Computed values

We ran PBEsol+SOC on PdNi3 [Pm-3m, No. 221] (on the lattice of Ni3Fe) and found that its density of states within about 0.2 eV of the Fermi level is 1.569 states/eV per atom, its mean Fermi velocity is 2.163 10⁵ m/s and its largest spin moment on one atom is 0.699 μB.
Experimentally, Fe3N (P6322) has an ordered moment of 2.2 μB (powder, for Fe, 4.2 K, time-of-flight neutron diffraction). We ran PBEsol on triiron nitride [P6322, No. 182] and found that its density of states within about 0.2 eV of the Fermi level is 0.867 states/eV per atom, its spin polarisation near the Fermi level is -32.64 % and its largest spin moment on one atom is 1.873 μB.
When TaHfMoS6 [P3m1] is calculated with HSE06+D3(BJ), the density of states within about 0.2 eV of the Fermi level is 0.216 states/eV per atom.
In the lab, SnCo2Sc (Fm-3m) shows an ordered moment of 0.55 μB (for Co, magnetization at 5 K). When L21 SnCo2Sc is calculated with OFR2, the density of states within about 0.2 eV of the Fermi level is 0.361 states/eV per atom, the mean Fermi velocity is 4.482 10⁵ m/s, the spin polarisation near the Fermi level is 71.47 % and the largest spin moment on one atom is 0.715 μB.
When MoZnN2 [P63mc, No. 186] (+3% biaxial strain in the (10-10) plane) is calculated with PBEsol, the density of states within about 0.2 eV of the Fermi level is 0.057 states/eV per atom, the energy relative to the unstrained cell is 31.59 meV/atom and the mean in-plane stress, positive in tension is 15.29 GPa.
We ran r2SCAN on Au2Cu2Mo [P-3m1, No. 164] and found that its density of states within about 0.2 eV of the Fermi level is 0.496 states/eV per atom.
We ran LAK on zirconium nickel stannide [P63mc, No. 186] (on the lattice of ZrPdSn) and found that its density of states within about 0.2 eV of the Fermi level is 0.208 states/eV per atom.
We ran LDA on SnZn2SrSi [I4mm, No. 107] and found that its density of states within about 0.2 eV of the Fermi level is 0.241 states/eV per atom.
When TaGe [I41/amd, No. 141] is calculated with WC, the density of states within about 0.2 eV of the Fermi level is 0.795 states/eV per atom and the mean Fermi velocity is 4.375 10⁵ m/s.
We ran HISS+SOC on IrLaCa [I4mm, No. 107] (on the lattice of CaLaNi) (remark: doubtful) and found that its density of states within about 0.2 eV of the Fermi level is 0.526 states/eV per atom and its mean Fermi velocity is 2.089 10⁵ m/s.
When Ti3SnCGe3 [P3m1, No. 156] is calculated with r2SCAN, the density of states within about 0.2 eV of the Fermi level is 0.614 states/eV per atom.
We ran LDA on Ba4GeP [P4/mmm, No. 123] and found that its density of states within about 0.2 eV of the Fermi level is 0.799 states/eV per atom.
We ran HSE06 on CsCl-type PdLi [Pm-3m, No. 221] and found that its density of states within about 0.2 eV of the Fermi level is 0.164 states/eV per atom and its mean Fermi velocity is 13.85 10⁵ m/s.
When CuPdScGe2 [I-4m2, No. 119] is calculated with r2SCAN+D3(BJ)-ATM, the density of states within about 0.2 eV of the Fermi level is 0.334 states/eV per atom.
We ran HISS on Sn2TiSe4Te2 [C2/m] (at 1.5 GPa) and found that its density of states within about 0.2 eV of the Fermi level is 0.253 states/eV per atom.
When V4TaHf [F-43m, No. 216] is calculated with HISS+SOC, the density of states within about 0.2 eV of the Fermi level is 1.135 states/eV per atom.
When AlPd6Mo [P4/mmm, No. 123] is calculated with PBEsol, the density of states within about 0.2 eV of the Fermi level is 0.663 states/eV per atom, the spin polarisation near the Fermi level is 19.99 %, the shear modulus (Hill average) is 91.81 GPa, the Young's modulus (Hill average) is 240.6 GPa, the elastic constant C11 is 300.0 GPa and the elastic constant C12 is 171.0 GPa.
We ran r2SCAN on PdCuMg2 [P4/mmm] (remark: doubtful) and found that its density of states within about 0.2 eV of the Fermi level is 0.290 states/eV per atom and its mean Fermi velocity is 9.793 10⁵ m/s.
We ran MS-B86bl on CoFeSrSi2 [I-4m2, No. 119] and found that its density of states within about 0.2 eV of the Fermi level is 0.582 states/eV per atom.
When CdAgPdBa [R3m, No. 160] is calculated with WC, the density of states within about 0.2 eV of the Fermi level is 0.456 states/eV per atom and the mean Fermi velocity is 5.962 10⁵ m/s.
We ran HSE12s on AgGeSeS2 [C2/m, No. 12] (+3% biaxial strain in the (001) plane, other dimensions held) and found that its density of states within about 0.2 eV of the Fermi level is 0.559 states/eV per atom.
We ran vdW-DF3-opt2 on Cu2Ni3Ge [Cmmm, No. 65] and found that its density of states within about 0.2 eV of the Fermi level is 0.409 states/eV per atom.
We ran HSE06 on MgAl5 [P-62m] (remark: doubtful) and found that its density of states within about 0.2 eV of the Fermi level is 0.392 states/eV per atom.
We ran OFR2 on hcp elemental barium [P63/mmc, No. 194] (started as hcp) and found that its density of states within about 0.2 eV of the Fermi level is 1.682 states/eV per atom and its energy relative to the bcc structure is 24.63 meV/atom.
When Hf2RhAu3 [P4mm] (+0.5% uniaxial strain along [110]) is calculated with TM, the density of states within about 0.2 eV of the Fermi level is 0.460 states/eV per atom, the energy relative to the unstrained cell is 0.340 meV/atom and the uniaxial stress, positive in tension is 1.409 GPa.
When Ni2CuAl [Pmmm] is calculated with HSE06, the density of states within about 0.2 eV of the Fermi level is 0.227 states/eV per atom and the mean Fermi velocity is 8.082 10⁵ m/s.
When Sr4PtAu [P4/mmm] is calculated with LAK, the density of states within about 0.2 eV of the Fermi level is 0.618 states/eV per atom.
We ran PBEsol on Al3InSe4 [Pm-3m] (remark: doubtful) and found that its density of states within about 0.2 eV of the Fermi level is 0.493 states/eV per atom.
When Au5Al [P4/mmm] (on the lattice of Pt5Al) is calculated with HSE06, the density of states within about 0.2 eV of the Fermi level is 0.212 states/eV per atom.
We ran vdW-DF-C09 on Ir3Mo [P63/mmc, No. 194] (remark: doubtful) and found that its density of states within about 0.2 eV of the Fermi level is 0.684 states/eV per atom.
When MnCd3O4 [Pmmm] (on the lattice of MgCd3O4) is calculated with AM05, the density of states within about 0.2 eV of the Fermi level is 0.145 states/eV per atom, the spin polarisation near the Fermi level is 85.46 % and the largest spin moment on one atom is 4.359 μB.
When Mo2VNb [Imm2, No. 44] is calculated with r2SCAN, the density of states within about 0.2 eV of the Fermi level is 0.648 states/eV per atom, the mean Fermi velocity is 5.528 10⁵ m/s, the Drude plasma energy (mean over directions) is 6.611 eV and the resistivity times mean free path, ρλ (mean over directions) is 7.802 10⁻¹⁶ Ω m².